1. cubic sodium bismuthide, (110) face, film 13.4 angstroms in thickness: GGA-PBEsol electron work function 3.47 eV
2. Ta3Ge4Si2 [#5], (001) face, film 13.4 angstroms in thickness: optB88-vdW electron work function 4.50 eV
3. gallium antimonide (GaSb) [#119], (100) face, film 16.6 angstroms in thickness: r²SCAN electron work function 4.33 eV; vs measured: GaSb (F-43m): work function 4 eV (single crystal, (100) face, p-type)
4. Cu2As [#129], (100) face, film 7.5 angstroms in thickness: GGA-PBE electron work function 4.82 eV
5. FePdSi2 [P21], (001) surface, 9.3 Å film: optB86b-vdW (remark: doubtful) electron work function 4.85 eV
6. TaAl [#123], (110) face, film 6.0 angstroms in thickness: GGA-PBE electron work function 4.12 eV
7. InVC2 [#160], (11-20) face, film 5.1 angstroms in thickness: revPBE electron work function 3.84 eV
8. zirconium nitride (ZrN) [#194], (10-10) face, film 8.2 angstroms in thickness: GGA-PBE electron work function 2.56 eV; vs measured: ZrN (Fm-3m): work function 3.9 eV
9. FeMoAs2 [#31], (100) face, film 8.4 angstroms in thickness: GGA-PBE electron work function 4.47 eV
10. ScPdZn [#63], (100) face, film 4.3 angstroms in thickness: GGA-PBEsol electron work function 4.06 eV
11. gold (Au), slab model of the (111) surface, ~12 Å thick, outermost Au replaced by Pt: GGA-PBE electron work function 5.86 eV
12. titanium monosilicide (TiSi) [#65], (010) face, film 8.3 angstroms in thickness: GGA-PBE electron work function 3.59 eV
13. NiZnSn2 [#164], (11-20) face, film 8.3 angstroms in thickness: GGA-PBEsol electron work function 4.53 eV
14. delafossite PdCoO2 [#166], (11-20) face, film 5.7 angstroms in thickness: DFT-LDA electron work function 5.15 eV; vs measured: PdCoO2 (R-3m): work function 7.8 eV (single crystal, (0001) face, scanning tunnelling microscopy)
15. AuGa2, slab model of the (111) surface, ~7 Å thick, outermost Ga replaced by Ge: PBEsol+SOC electron work function 4.52 eV
16. L21 NbRu2Al, (110) face, film 4.3 angstroms in thickness: DFT-LDA electron work function 4.88 eV
17. PbSi2Ge3 [#119], (100) face, film 8.2 angstroms in thickness: DFT-LDA electron work function 4.77 eV
18. CoPdNi, slab model of the (11-20) surface, ~8 Å thick, outermost Pd replaced by In: r²SCAN electron work function 4.27 eV
19. C40 tantalum disilicide, (0001) face, film 11.0 angstroms in thickness: r2SCAN+SOC electron work function 4.21 eV; vs measured: TaSi2 (P6222): work function 4.71 eV (298 K)
20. MgZn, slab model of the (100) surface, thickness ≈ 8 Å, indexed as {11-20} in the underlying hexagonal cell, Al substituted for the outermost Mg: GGA-PBE electron work function 4.17 eV
21. MoGeSi [#107], (100) face, film 11.4 angstroms in thickness: PW91 electron work function 4.72 eV
22. ZrTe5 [Cmcm], sheet, 3 layers: r2SCAN+D3(BJ) electron work function 4.42 eV
23. YHg [#221], (110) face, film 13.0 angstroms in thickness: GGA-PBEsol electron work function 3.66 eV
24. NiAs-type platinum monobismuthide, (11-20) face, film 4.3 angstroms in thickness: DFT-LDA electron work function 3.83 eV
25. face-centered cubic aluminum, (001) face, film 10.0 angstroms in thickness: GGA-PBE electron work function 4.29 eV; vs measured: work function 4.41 eV (fcc, (001) face)
26. Ag2CuAl [#8], (010) face, film 4.4 angstroms in thickness: DFT-LDA electron work function 4.27 eV
27. HfWNi4 [C2/m], (100) surface, 15.6 Å film: GGA-PBE electron work function 4.23 eV
28. LaPtGe [#109], (110) face, film 6.1 angstroms in thickness: r2SCAN+rVV10 electron work function 3.63 eV
29. HfZrSnSe6 [#149], 2D sheet, 3 monolayers: optB88-vdW (remark: doubtful) electron work function 5.91 eV
30. Pt2GeSi [#51], (100) face, film 9.8 angstroms in thickness: r²SCAN (remark: doubtful) electron work function 4.85 eV
31. bismuth oxyselenide (Bi2O2Se) [#139], (100) face, film 5.8 angstroms in thickness: r²SCAN electron work function 4.37 eV
32. cobalt (Co), slab model of the (001) surface, ~10 Å thick, outermost Co replaced by Cu: rVV10 electron work function 4.87 eV